Calculated properties

Compound, Symmetry, Case, Theory, Remark, Result, measured
In2GaAs2Sb, P3m1, -, PBE, doubtful: it includes the strain energy of another functional's geometry, formation energy per atom -0.17 eV per atom, -
CoPdNi2, P2/m, -, PET-OMat-S (machine-learned potential), -, average volume per atom 12.1 Å³/atom, -
CsKAl2F8, P-4m2, superlattice with 2/2 periodicity, PBEsol, -, computed band gap 6.50 eV, -
SbAsFeGaO6, R3, superlattice with 1/1 periodicity, LDA, not the ground state; doubtful, hole eff. mass (directional harmonic avg.) 1.792 m_e, -
AlBNAs, P3m1, -, MACE-MPA-0 (machine-learned potential), -, bulk modulus B 118 GPa, -
ZrTiSiGe, Pm, -, PBE, -, average volume per atom 17.0 Å³/atom, -
TiVSi2, Immm, -, revTPSS, doubtful: it includes the strain energy of another functional's geometry, formation energy per atom -0.54 eV per atom, -
BiSb, P2/m, superlattice with 1/1 periodicity, PBE, -, mean nearest-neighbour (NN) distance of bismuth for a coordination number of 3 3.063 Å; mean nearest-neighbour (NN) distance of antimony for a coordination number of 3 2.996 Å, -
GeZnO2, P4mm, -, HSE06@PBE, -, computed band gap 2.36 eV, -
HfVCN, P4/mmm, -, SCAN, doubtful, density of states within about 0.4 eV of the Fermi energy 0.610 states/eV per atom, -
SrPbPI, -, "two-dimensional (2D) nanosheet, bilayer, 180° twist, Pb on top of P", rev-vdW-DF2, doubtful, electron work function 6.20 eV, -
GeS2, Ibam, -, r2SCAN+D3(BJ), -, average volume per atom 25.8 Å³/atom, GeS2 (I-42d): volume 22.88 Å³/atom (diffraction)
BaSrZn2N2F2, P21/m, 2 + 2 superlattice, PBE, -, electron effective mass 0.29 m_e, -
MoSe2, -, "two-dimensional (2D) nanosheet, bilayer, 180° twist, Se on top of Mo", HSE06@PBE, -, ionisation energy 5.30 eV, -
WTe2, -, "two-dimensional (2D) nanosheet, parallel-stacked bilayer with Te in the hollow position", rev-vdW-DF2, -, a 3.536 Å; average nearest-neighbor distance ⟨d_NN⟩ 2.735 Å; thickness between the outermost atoms 10.75 Å; spacing d between monolayer centers in the bilayer 7.108 Å, -
SbGaSe2S, -, "sheet, two layers, turned 180°, Se over S", HSEsol, doubtful: it includes the strain energy of another functional's geometry, bilayer binding energy 0.003 J/m2, -